Q: What does DFT (PBE) give for the point defect V(Al) (q = 0) (site 1 of 2) in trigonal InGa3Al2N6 [P3m1, trigonal] (simulation box of 36 atoms)?
A: The mean outward shift of the defect site's first shell of neighbours is 0.326 Å and the largest shift of a host atom is 0.356 Å.

Task: estimate the DFT-LDA result for the point defect V(P) (q = 0) in hexagonal AlBNP [P-6m2, hexagonal] (48-atom supercell, referenced to the pure elements) (remark: doubtful: it includes the strain energy of another functional's geometry).
Answer: formation energy 6.18 eV

Q: What does bond-order (force field) give for zinc-blende ZnTe?
A: The volume is 27.4 Å³/atom.
In the lab, it shows a volume of 28.08 Å³/atom (diffraction).

Q: What does HSE06 hybrid DFT give for a sheet of PtS2 [P-3m1] (3 layers)?
A: The ionization potential is 5.85 eV.

Task: estimate the DFT (PBEsol) result for monoclinic ordered Ga2AsBr0.5Cl0.5 [Pm, monoclinic] (remark: doubtful).
Answer: static dielectric constant 17.6

Q: What does TPSS give for a sheet of In4Se3S [Cm] (2 layers) (remark: doubtful)?
A: The electron affinity is 4.42 eV.

Q: What does DFT (PBE) give for the (100) surface of GaPO4 [I-4] (7.4 Å film) (remark: doubtful: it includes the strain energy of another functional's geometry)?
A: The surface energy is 0.78 J/m2.

Task: estimate the optB88-vdW result for the (11-20) surface of In2AlNSb2 [P3m1] (8.3 Å film).
Answer: ionization potential 4.75 eV

Q: What does DFT (PBEsol) give for the point defect Se(Br) in orthorhombic LiH2OBr [Cmcm, orthorhombic] (site fraction 1/8)?
A: The substitution energy is 2.92 eV.

Q: What does PET-MAD-S 1.6 (machine-learned potential) give for a (11-20) slab of rhombohedral ordered NaLiTe0.5Se0.5 [R3m, rhombohedral] (11.8 Å thick film)?
A: The surface energy is 0.30 J/m2.

Task: estimate the TPSS result for the point defect Cu(i) (q = 0) in cubic SnOS [P213, cubic] (24-atom supercell, referenced to the pure elements) (remark: doubtful: it includes the strain energy of another functional's geometry).
Answer: formation energy 1.72 eV

Task: estimate the DFT (PBEsol) result for the point defect Sn(Zr) (6-fold site) in cubic Zr4Ni2N [Fd-3m, cubic] (site fraction 1/16).
Answer: density of states within about 0.4 eV of the Fermi level 0.928 states/eV per atom

Task: estimate the DFT (PBE) result for a (110) slab of zinc-blende GaP (5.8 Å thick film).
Answer: electron affinity 4.95 eV
In experiments on it, the electron affinity is 3.74 eV ((110) face, photoemission ionisation energy less the band gap).

Task: estimate the vdW-DF-cx result for trigonal NbVC [P3m1, trigonal] (remark: doubtful: the average over energy may be far from the value at the Fermi level itself, and can even change the other way).
Answer: density of states within about 0.4 eV of the Fermi level 0.628 states/eV per atom

Task: estimate the PBE+D4 result for a 2D form of Bi2Te3-type In2Te3 [R-3m, rhombohedral] (1-layer-thick film).
Answer: cleavage energy 0.52 J/m2

Q: What does DFT (PBEsol) give for the (100) surface of Ru2CoAl3 [Cmmm] (6.2 Å film)?
A: The mean distance to the nearest neighbour is 2.506 Å, the distance between the film's outermost nuclei is 4.186 Å and the shortest distance between two atoms is 2.444 Å.